First-principles data

[PBEsol] LaNbO4 in P2/c: atomic volume = 13.5 A^3/atom [experiment: LaNbO4 (C2/c): volume 13.85 Å³/atom (diffraction)]
[optB88-vdW] ordered Ge₀.₂Si₀.₈C in P3m1: electron band mass = 0.34 m0
[PET-OMat-S (machine-learned potential)] LiCuPO₄ in R3̄ (remark: not the ground state): softest optical mode frequency at q = 0 (negative if unstable) = -140.2 cm⁻¹
[GW (G₀W₀@LDA)] 3C-SiC in F-43m, -2.4% uniaxial strain along [001]: computed minimum direct band gap = 5.711 eV [experiment: unstrained SiC (3C, F-43m): smallest direct gap 6.0 eV (298 K)]
[PBE] BaCaF4 in P4/mmm, +1% biaxial strain in the (001) plane: atomic volume = 17.4 A^3/atom
[r2SCAN+D3(BJ)] NbMo₂WSe₈ in Pmm2, (010) in-plane biaxial strain of -0.75%: electronic DOS in a window of about ±0.4 eV centered on the Fermi energy = 0.307 states/eV per atom, energy difference ΔE with respect to the unstrained lattice = 1.574 meV/atom, mean biaxial stress (tension positive) = -1.695 GPa
[r2SCAN] La₂TiCoO₆ in Fm3̄m: electronic DOS in a window of about ±0.2 eV centered on the Fermi energy = 0.471 states/eV per atom, spin polarization around the Fermi energy = -100 %, largest atomic spin magnetic moment = 2.659 Bohr magnetons [experiment: La2TiCoO6 (P21/c): ordered moment 2.88 μB (for Co, 1.5 K, neutron powder diffraction)]
[PBE] ordered Nb₀.₅Ta₀.₅O₂ in Cmmm: electronic DOS in a window of about ±0.2 eV centered on the Fermi energy = 0.503 states/eV per atom
[PBE] PdNiGe₂ in P2₁/m: atomic volume = 15.2 A^3/atom
[PBE] Cr4GaAlC2 in P-6m2, +1% biaxial strain in the (0001) plane: strain perpendicular to the (0001) plane = -0.669 %
[PBE] ordered KNaSi₀.₂₅Ge₀.₇₅As₂ in C2: shortest bond length from As to its first coordination sphere = 2.402 Å, d_max from As to its first coordination shell = 2.496 Å
[PBEsol] Li₄OI₂ in I4/mmm: atomic volume = 17.9 A^3/atom
[r2SCAN] cubic RbPbI₃ in Pm3̄m: bulk modulus B_0 = 17 GPa
[PBE] NbMo₃ in Cmmm: softest optical mode frequency at q = 0 (negative if unstable) = 106.2 cm⁻¹
[revPBE] SnSe₂ in I4̄2d (remark: doubtful: it includes the strain energy of another functional's geometry): formation energy from the elements = -0.24 eV per atom [experiment: SnSe2 (P-3m1): formation enthalpy -121.34 kJ/mol, or -0.41919 eV/atom]
[LDA] ordered In₀.₂₅Ga₀.₅Al₀.₂₅As in Cm, +0.75% uniaxial deformation along [001]: d_max from As to its first coordination shell = 2.603 Å, ⟨ε_⊥⟩ = -0.192 %